In4Se3S (Pm-3m, cubic), -1.5% uniaxial deformation along [111]
functional: DFT (r2SCAN)
cell volume per atom: 24.5 Å3/atom

wurtzite-derived zinc silicon nitride, -1% equibiaxial strain in (010)
functional: PET-MAD-S 1.6 (machine-learned potential)
cell volume per atom: 10.1 Å3/atom

Na6GeTe (P-6m2, hexagonal)
functional: PET-OMat-S (machine-learned potential)
cell volume per atom: 29.6 Å3/atom

GaAl2Sb3 (Imm2, orthorhombic)
functional: DFT (PBEsol)
cell volume per atom: 29.1 Å3/atom

4H-silicon (P63/mmc, hexagonal)
functional: DFT (PBE)
cell volume per atom: 20.5 Å3/atom
measured: Si (Fd-3m): volume = 20.02 Å³/atom (298 K, diffraction)

1T-HfS2 (P-3m1)
functional: PBE+D3(BJ)
cell volume per atom: 21.5 Å3/atom

MoAl (Cmmm, orthorhombic), +3% uniaxial deformation along [100]
functional: DFT (PBEsol)
cell volume per atom: 15.1 Å3/atom

silver sulfide (Ag2S) (Cmcm, orthorhombic), +1.2% equibiaxial strain in (100)
functional: DFT (PBE)
cell volume per atom: 21.3 Å3/atom
measured: unstrained Ag2S (P21/c): volume = 18.90 Å³/atom (diffraction)

LiMgPdCd (F-43m, cubic)
functional: PET-OMat-S (machine-learned potential)
cell volume per atom: 17.3 Å3/atom

FeSi-type RhSn, +1% uniaxial deformation along [110]
functional: DFT (LDA)
cell volume per atom: 16.6 Å3/atom
measured: unstrained RhSn (P213): volume = 16.92 Å³/atom (diffraction)

BaSr2Ge3O9 (P4/mmm, tetragonal), +3% equibiaxial strain in (110)
functional: PET-OMAD-S (machine-learned potential)
cell volume per atom: 11.9 Å3/atom

Sn2SiGe3 (P3m1)
functional: DFT (PBE)
cell volume per atom: 27.2 Å3/atom